compound, symmetry, case, functional, remark, result, experiment
CdSnSiGeO₇, "P1, No. 1", +2% biaxial strain in the (001) plane, GGA-PBEsol, -, theoretical smallest direct gap 1.881 eV, -
TaTe2, P63/mmc, -, GGA-PBEsol, doubtful: it includes the strain energy of another functional's geometry, heat of formation -0.35 eV/atom, -
Li₁₆Ta₂As₈O, "R3̄, No. 148", -, WC, -, theoretical smallest direct gap 1.837 eV, -
PbTiO3, Imma, -, GGA-PBEsol, -, heat of formation -2.40 eV/atom, "PbTiO3 (P4mm): formation enthalpy -1191 kJ/mol, or -2.468 eV/atom (single crystal, 298 K, Knudsen effusion mass spectrometry with DSC heat capacities)"
KSb₂, "Fd3̄m, No. 227", -, WC, -, average volume per atom 31.4 Å3/atom, -
Si₃GeSn₂, "I4̄m2, No. 119", +4.5% shear strain between [001] and [110], GFN1-xTB (tight binding), -, energy relative to the unstrained structure 5.285 meV/atom; shear stress 1.443 GPa, -
ordered GaTe₀.₅Se₀.₅, "P3m1, No. 156", -, LDA, doubtful: it includes the strain energy of another functional's geometry, total energy minus that of the P6̄m2 configuration in which 30% of pairs are unlike 0.019 meV/atom, -
NaLiNi₂O₄, "C2/m, No. 12", -, PET-OMat-S (machine-learned potential), without LO-TO splitting, top zone-centre optical mode 592 1/cm, -
19H-SiC, "P3m1, No. 156", -, GGA-PBE, -, heat of formation -0.27 eV/atom, "SiC (β, cubic, F-43m): formation enthalpy -65.3 kJ/mol (298 K)"
CrPdOSe, Pm, +0.8% uniaxial strain along [001], WC, -, electronic density of states near the Fermi level (within about 0.4 eV) 0.595 states/eV per atom; largest on-site spin moment 2.409 μ_B, -
Li₂TaNbO₆, "R3, No. 146", -2.25% uniaxial strain along [0001], GLLB-SC, -, theoretical smallest direct gap 6.155 eV, -
SiO₂, "P6₂22, No. 180", at 6 GPa, PET-OMAD-S (machine-learned potential), -, average volume per atom 13.3 Å3/atom, SiO2 (P6222) at ambient pressure: volume 13.23 Å³/atom (diffraction)
Co3N4, Fd-3m, -, SCAN, -, electronic density of states near the Fermi level (within about 0.4 eV) 0.561 states/eV per atom, -
LiCoF₄, "P2₁/c, No. 14", spins ferromagnetic, GGA-PBE, -, magnetic moment per atom 0.67 Bohr magnetons per atom, -
Li₂MgSb, "P6₃/mmc, No. 194", -, GGA-PBEsol, -, electronic density of states near the Fermi level (within about 0.2 eV) 0.445 states/eV per atom, -
ordered Ta₁.₅Nb₀.₅O₅, "Cm, No. 8", +0.75% biaxial strain in the (100) plane, GGA-PBEsol, -, energy relative to the unstrained structure 1.877 meV/atom; direction-averaged in-plane stress σ_ip (positive for tension) 3.154 GPa, -